{"formula": "LaCo2AsN", "sg": "Cmcm", "xc": "r²SCAN", "modulus of rigidity [GPa]": 75, "modulus of elasticity [GPa]": 192}
{"formula": "OsGe2", "sg": "C2/m", "case": "(110) surface", "xc": "r²SCAN", "workfunction [eV]": 4.78}
{"formula": "BiMgO3", "sg": "P21/c", "xc": "HSE", "calculated smallest valence-to-conduction band separation at the same k-point [eV]": 2.75}
{"formula": "In6S7", "sg": "P21/m", "xc": "Boltzmann equation in r2SCAN+rVV10", "coherence fraction κC/(κP + κC) at 300 K in vdW-corrected r2SCAN [%]": 32.19, "ratio of maximum to minimum directional lattice thermal conductivity at 300 K from the Boltzmann transport equation with the r2SCAN functional": 2.33, "minimum principal component of κph(300 K) from the BTE at the r²SCAN level [W m⁻¹ K⁻¹]": 0.55, "average frequency-normalised phonon broadening at 300 K from r2SCAN including dispersion interactions [%]": 4.6, "average κL at 300 K (BTE, r2SCAN) [W m⁻¹ K⁻¹]": 0.85}
{"formula": "CuPN2", "sg": "I-42d", "xc": "r²SCAN", "modulus of rigidity [GPa]": 108, "modulus of elasticity [GPa]": 279}
{"formula": "tetragonal ordered CuIn0.5Al0.5Te2", "sg": "#82", "xc": "r2SCAN+rVV10", "modulus of rigidity [GPa]": 24, "modulus of elasticity [GPa]": 63}
{"formula": "tetragonal manganese diantimonide", "sg": "#140", "xc": "r²SCAN", "ΔHf [eV per atom]": 0.00}
{"formula": "Sn4SbSe7", "sg": "P-3m1", "case": "spin-orbit: if heavy", "xc": "Eliashberg theory (on r2SCAN's linear response, with PBEsol's spin-orbit correction)", "r2SCAN-based isotropic Migdal–Eliashberg critical temperature corrected for spin-orbit interaction where applicable [K]": 8.2, "anisotropic Eliashberg Tc (r2SCAN, with any spin-orbit correction) [K]": 8.7, "electron-phonon coupling constant λ": 1.58, "logarithmic average phonon frequency ω_log [meV]": 6.0, "linear specific heat coefficient γel (r2SCAN, incl. any SOC correction) [mJ/(mol K²)]": 42.21, "defect-free London length λL calculated with r2SCAN, including the spin-orbit correction if any [nm]": 157}
{"formula": "(105) tetragonal LaNb2Ge2 surface", "sg": "#139", "xc": "GGA-PBEsol", "workfunction [eV]": 3.35}
{"formula": "orthorhombic SrCu(AsO4)F", "sg": "#19", "xc": "r2SCAN+U", "crystal density [g/cm3]": 4.99, "ΔE vs. competing phases [meV/atom]": 25}
{"formula": "cubic MoTc", "sg": "#221", "xc": "r²SCAN", "crystal density [g/cm3]": 10.73, "ΔE vs. competing phases [meV/atom]": 71, "crystal binding energy relative to isolated atoms [eV per atom]": 5.88, "DOS at EF [per eV per atom]": 1.12}
{"formula": "2H-molybdenum(IV) telluride", "xc": "HSE", "calculated bandgap energy [eV]": 1.19, "observed": "band gap = 1.0 eV (2H)"}
{"formula": "tetragonal ordered Sr0.5Ca0.5Si2", "sg": "#119", "xc": "r²SCAN", "modulus of rigidity [GPa]": 43, "modulus of elasticity [GPa]": 105}
{"formula": "Cu2ZnSiTe2S2", "sg": "C2", "xc": "HSE", "calculated smallest valence-to-conduction band separation at the same k-point [eV]": 1.78, "calculated electronic band gap Eg with SOC included [eV]": 1.67}
{"formula": "monoclinic Bi3O2S3", "sg": "#12", "xc": "HSE", "calculated smallest valence-to-conduction band separation at the same k-point [eV]": 0.93}
{"formula": "ZnS", "sg": "P6222", "case": "temperature: 600, bands: hse06, doping: 20", "xc": "Boltzmann transport at a constant relaxation time (r2SCAN's bands fitted to HSE06's, with spin-orbit coupling)", "n-type Seebeck coefficient S (CRTA, n = 10²⁰ cm⁻³, T = 600 K) [μV/K]": -65, "conductivity effective mass at an electron concentration of 10²⁰ cm⁻³ and 600 K [mₑ]": 0.24, "Fermi surface complexity factor at 600 K for an electron concentration of 10²⁰ cm⁻³": 1.0, "power factor S²σ at optimal electron doping at 600 K for a relaxation time of 10 fs [μW/(cm K²)]": 4.8, "best-axis power factor S²σ at optimal electron doping at 600 K for a relaxation time of 10 fs [μW/(cm K²)]": 4.9, "thermoelectric power factor (PF) anisotropy ratio, best/worst axis, with electron doping optimized for the best axis (T = 600 K)": 1.1}